First-principles data

Crystal & Space group & Case & Functional & Calculated bandgap energy [eV] & experimental value \\
\hline
Al1 Fe2 Mn2 & R$\bar{3}$m & - & HISS & 0.0 & - \\
Cu1 Na1 Se1 & P$\bar{6}$m2 & - & HSE & 0.9 & - \\
Pb2TeCl2 & R-3m & - & rVV10 & 1.7 & - \\
Ga1 H4 Rb1 & F$\bar{4}$3m & +1% biaxial (111) strain at constant perpendicular cell length & PBE0 & 6.6 & - \\
Cd1 Li1 Na1 O2 & C2/m & ε$_{biax}$ = +1.5% in the (001) plane & HSE & 2.4 & - \\
Ca2 In1 Sn1 & P4/mmm & - & r²SCAN & 0.0 & - \\
Mo3 Sn2 V3 & R32 & - & HSEsol & 0.0 & - \\
In7N2P4As & R3m & -2.25% uniaxial strain along [11-20], other dimensions held & GGA-PBEsol & 0.0 & - \\
CdI2-type hafnium(IV) sulfide & - & - & r2SCAN0 & 2.8 & band gap = 1.96 eV (n-type) \\
chalcopyrite magnesium silicon diphosphide & I$\bar{4}$2d & uniaxial [100] strain of +3% & GGA-PBEsol & 1.0 & unstrained MgSiP2 (chalcopyrite, I-42d): band gap = 2.03 eV \\
Be1 S1 Te1 Zn1 & R3m & under uniaxial strain of +1.6% in the [0001] direction, other dimensions fixed & DD-RSH-CAM & 1.8 & - \\
Ag2 Pb1 Se2 & P$\bar{3}$m1 & - & mBJ & 1.0 & - \\
ordered SnS$_{0.25}$Se$_{0.25}$Te$_{0.5}$ & R$\bar{3}$m & - & GGA-PBEsol & 0.0 & - \\
Cu2 S2 Sn1 Te2 Zn1 & Fmm2 & P = 4 GPa & HSE & 0.6 & - \\
Hg3 S2 Se1 & P31m & - & r²SCAN & 0.0 & - \\
ordered MgSe$_{0.2}$Te$_{0.8}$ & I$\bar{4}$m2 & - & HSEsol & 2.9 & - \\
RuAu & P-3m1 & - & HSE & 0.0 & - \\
ordered Rb$_{0.5}$K$_{0.5}$AgSe & P4mm & - & vdW-DF-C09 & 0.5 & - \\
Rh2FeAl & P4/mmm & - & HSEsol & 0.0 & - \\
Ba2 Br2 Mg1 S2 & I4/mmm & - & WC & 2.4 & - \\
HfV5 & Cmmm & - & HSE & 0.0 & - \\
2H-tungsten(IV) selenide & - & uniaxial [11$\bar{2}$0] strain of -1.5% & r2SCAN+D3(BJ) & 1.1 & unstrained WSe2 (2H, P63/mmc): band gap = 1.2 eV \\
Al2 As4 B1 Ga1 & Pmm2 & - & WC & 0.6 & - \\
F4 La2 S2 Sr1 & I4/mmm & +1% biaxial (001) strain at constant perpendicular cell length & r2SCAN+rVV10 & 2.2 & - \\